According to r2SCAN meta-GGA, hexagonal Fe$_{2}$P has a volume of 10.9 Å³/atom. In the lab, it shows a volume of 11.46 Å³/atom (295 K, diffraction).
At the HSE06 hybrid DFT level, V$_{4}$O$_{10}$H (Aem2) shows a calculated band gap of 2.05 eV.
According to r2SCAN meta-GGA, Ti$_{6}$ThN$_{2}$ (P2$_{1}$2$_{1}$2) (remark: the magnetic order is undecided) has a largest atomic moment of 0.39 μB, a magnetisation of 0.00 T, a size of the spin polarisation at Fermi level of 0.00 % and a lead of parallel spins over the best other order of -2 meV per magnetic atom.
At the r2SCAN meta-GGA level, GaZn$_{3}$N$_{3}$ (Pca2$_{1}$) shows a magnetic moment of 0.00 μB/atom.
At the r2SCAN+rVV10 level, AgInO$_{5}$As (P2$_{1}$/c) shows a formation energy of -1.24 eV/atom.
According to r2SCAN+rVV10, CoBi3 (P21/c) has a largest atomic moment of 0.61 μB, a magnetisation of 0.00 T, a size of the spin polarisation at Fermi level of 0.00 % and a lead of parallel spins over the best other order of -5 meV per magnetic atom.
At the r2SCAN meta-GGA level, BaHfTe2 (Cmcm) shows a formation energy of -1.38 eV/atom.
According to r2SCAN meta-GGA, Zr$_{4}$C$_{3}$ (I4$_{1}$/acd) has a density of 6.33 g/cm³, an energy above competing phases of -5 meV/atom, a cohesive energy of 7.45 eV/atom and a states at Fermi level of 0.36 per eV per atom.
At the r2SCAN+rVV10 level, Sc$_{2}$Zn$_{2}$S$_{5}$ (C2/m) shows a formation energy of -1.60 eV/atom.
According to r2SCAN meta-GGA, the (211) surface of BaCr4O6 (P4/mmm) has a surface energy of 1.19 J/m2.
At the r2SCAN+rVV10 level, the (102) surface of ZrSe2S (P21/m) shows a surface energy of 0.34 J/m2.
At the r2SCAN+rVV10 level, AlBeAsTe (R3m) shows a shear modulus of 43 GPa and a Young's modulus of 106 GPa.
At the r2SCAN meta-GGA level, ScPbF$_{7}$ (P$\bar{1}$) shows a magnetic moment of 0.00 μB/atom.
At the r2SCAN+rVV10 level, CaCd7Al8As8S8 (R3m) shows a magnetic moment of 0.00 μB/atom.
According to r2SCAN meta-GGA, AlNi$_{2}$Fe$_{6}$ (R$\bar{3}$) has a volume of 11.6 Å³/atom.
At the r2SCAN+rVV10 level, BiIr2O7 (P21/c) (remark: the magnetic order is undecided) shows a largest atomic moment of 0.69 μB, a magnetisation of 0.00 T, a size of the spin polarisation at Fermi level of 0.00 % and a lead of parallel spins over the best other order of -50 meV per magnetic atom.
At the r2SCAN+rVV10 level, V2O5 (C2/m) shows a density of 3.46 g/cm³, an energy above competing phases of 49 meV/atom and a cohesive energy of 5.90 eV/atom. In the lab, V2O5 (Pmmn) shows a density of 3.36 g/cm³ (293 K) and a cohesive energy of 5.68 eV per atom (atomization enthalpy at 298 K, from measured heats, thermochemical cycle).
According to r2SCAN+rVV10, AlFe$_{2}$Sb (R$\bar{3}$m) (remark: the magnetic order is undecided) has a magnetic moment of 1.21 μB/atom.
According to r2SCAN+rVV10, BeSO$_{4}$ (I$\bar{4}$) has a shear modulus of 38 GPa and a Young's modulus of 86 GPa.
At the r2SCAN meta-GGA level, an Al$_{5}$Os$_{8}$Re$_{2}$Ta$_{5}$(110) slab (I4/m) shows a work function of 4.40 eV.
At the r2SCAN+rVV10 level, Sn$_{4}$Pd$_{4}$CoZr$_{4}$ (P$\bar{4}$3m) shows a bulk modulus of 137 GPa.
At the r2SCAN meta-GGA level, Y4ZrSi (Cmcm) shows a volume of 28.1 Å³/atom.
At the HSE06 fit to orders, Monte Carlo level, MnF$_{3}$ (I4$_{1}$/a) (transition: Curie) shows a Curie temperature by the fit to orders in HSE06 of 42 K.
According to r2SCAN+rVV10, Cr$_{2}$CaSe$_{4}$ (Fd$\bar{3}$m) has a density of 4.54 g/cm³, an energy above competing phases of 141 meV/atom and a cohesive energy of 4.05 eV/atom.
At the r2SCAN meta-GGA level, Sn$_{5}$Si (P$\bar{1}$) shows a formation energy of 0.04 eV/atom.
At the r2SCAN meta-GGA level, IrSr$_{2}$SiSe$_{6}$ (Cmmm) shows a largest atomic moment of 0.29 μB, a magnetisation of 0.00 T, a size of the spin polarisation at Fermi level of 0.00 % and a lead of parallel spins over the best other order of -9 meV per magnetic atom.
At the r2SCAN meta-GGA level, Mn3Pd7 (C2/m) shows a shear modulus of 57 GPa and a Young's modulus of 153 GPa.
At the r2SCAN+rVV10 level, Ni$_{3}$MoAs$_{3}$ (P1) shows a volume of 13.9 Å³/atom.
According to r2SCAN+rVV10, alpha-B$_{6}$O has a magnetic moment of 0.00 μB/atom.
According to r2SCAN meta-GGA, NiTi$_{5}$N (C2/m) has a volume of 14.0 Å³/atom.
At the r2SCAN meta-GGA level, Ir$_{2}$Mg$_{2}$SrBa$_{3}$O$_{12}$ (Pn$\bar{3}$m) shows a gain of the lowest order found, collinear or not, over the try's own of 5.9 meV per magnetic atom, a gain of a non-collinear order with the crystal held of 3.6 meV per magnetic atom, an angle between the nearest spins that lie on no one line of 109 °, a gain of a non-collinear order over the lowest collinear one of 3.4 meV per magnetic atom, a gain of a non-coplanar order over the lowest flat or collinear one of 1.0 meV per magnetic atom and a magnetisation with spins free to turn of 0.00 T.
According to r2SCAN meta-GGA, LiB$_{2}$H$_{7}$ (P4$_{1}$22) has a magnetic moment of 0.00 μB/atom.